Calculated properties

| Formula | Symmetry | Case | expt. | Method | Result |
|---|---|---|---|---|---|
| AgIn | Imma | - | - | r²SCAN | average volume per atom 21.0 Å³ per atom |
| ZrSiO4 | P21 | - | ZrSiO4 (I41/amd): band gap 7.1 eV (estimate from synchrotron-excited luminescence spectra) | GGA-PBE | computed Eg 4.48 eV |
| wurtzite CdSe | P63mc | +1.6% biaxial strain in the (11-20) plane, other dimensions held | unstrained CdSe (wurtzite, P63mc): band gap 1.73 eV (at Γ) | HSE06@PBE | computed Eg 1.30 eV |
| CuAu-ordered InGaP₂ | - | - | - | GFN1-xTB (tight binding) | VRH shear modulus G 32.98 GPa; Young's modulus (Voigt–Reuss–Hill average) 85.88 GPa; C11 122.8 GPa; C12 36.43 GPa; C13 57.20 GPa; C33 102.8 GPa |